At the HSE06 level, cubic cesium hexafluorotantalate (CsTaF6) (space group Fm-3m, No. 225) shows a volume of 30.2 Å³/atom.

At the r2SCAN+rVV10 level, BeB7 (space group Ima2) shows a theoretical least direct gap of 2.04 eV.

At the r2SCAN+rVV10 level, orthorhombic NaAgS (space group Fddd, No. 70) shows a volume of 22.7 Å³/atom.

At the r2SCAN+U level, tetragonal V(OH)Br (space group I41md, No. 109) shows a volume of 15.4 Å³/atom.

According to PBE, stannite Cu2CoSiS4 has a volume of 17.8 Å³/atom. When it is measured, the volume is 17.87 Å³/atom (diffraction).

At the r2SCAN+U+rVV10 level, rhombohedral MnPt3O7 (space group R-3, No. 148) shows a formation energy of -0.89 eV/atom.

At the r2SCAN+U level, orthorhombic Cs4Mn3F12 (space group Cmmm, No. 65) shows a volume of 17.6 Å³/atom.

According to r2SCAN, CaFeO(AsO4) (space group C2/c) has a largest atomic moment of 3.69 μB, a magnetisation of 0.00 T and a lead of parallel spins over the best other order of -207 meV per magnetic atom.

According to r2SCAN, monoclinic Sb6O13 (space group C2, No. 5) has a volume of 14.7 Å³/atom.

According to r2SCAN+rVV10, tetragonal InAlSb2 (space group P-4m2, No. 115) has a shear modulus of 27 GPa and a Young's modulus of 68 GPa.

At the r2SCAN+D4 level, cubic Cd3Te2Cl2 (space group I213, No. 199) shows a density of 5.43 g/cm³ and an energy above competing phases of 79 meV/atom.

According to HSE06, cubic Cs2RhTlH6 (space group Fm-3m, No. 225) has a theoretical least direct gap of 2.54 eV.

According to HSE06, KNaNi2F6 (space group R32) has a theoretical least direct gap of 6.28 eV.

According to PBE, orthorhombic RbCdAuS2 (space group Pcca, No. 54) has a net magnetic moment of 0.00 μB/atom.

At the r2SCAN level, rhombohedral CuNbO3 (space group R3c, No. 161) shows a net magnetic moment of 0.00 μB/atom.

At the r2SCAN+rVV10 level, CsSnBrCl2 perovskite (space group P4/mmm, No. 123) shows a density of 3.78 g/cm³ and an energy above competing phases of 23 meV/atom.

At the r2SCAN+U level, monoclinic AgWF8 (space group P21, No. 4) shows a largest atomic moment of 0.46 μB, a magnetisation of 0.00 T and a lead of parallel spins over the best other order of -89 meV per magnetic atom.

At the r2SCAN+rVV10 level, rhombohedral Cd3Te4 (space group R-3m, No. 166) shows a formation energy of -0.26 eV/atom.

At the r2SCAN level, TiPt (space group Cmcm) (no spin) shows a bulk modulus of 189 GPa.

According to r2SCAN, rhombohedral K3As7 (space group R3, No. 146) has a formation energy of -0.39 eV/atom.

At the r2SCAN level, hexagonal LiGdIn (space group P63/mmc, No. 194) shows a shear modulus of 28.7 GPa and a Young's modulus of 71 GPa.

At the PBEsol+DMFT at 600 K, paramagnetic level, tetragonal Ba2Mn3As2O2 (space group I4/mmm, No. 139) (double counting: following, kelvin: 600) shows a gap of the paramagnet by DMFT of 1.1 eV, a paramagnet's largest lasting local moment along one axis by DMFT of 4.8 μB and a largest instantaneous local moment along one axis by DMFT of 4.80 μB.

According to r2SCAN, Os2ZrSn (space group Fm-3m) has a net magnetic moment of 0.00 μB/atom.

At the r2SCAN level, trigonal Ca4UTaO9 (space group P3c1, No. 158) shows a volume of 14.2 Å³/atom.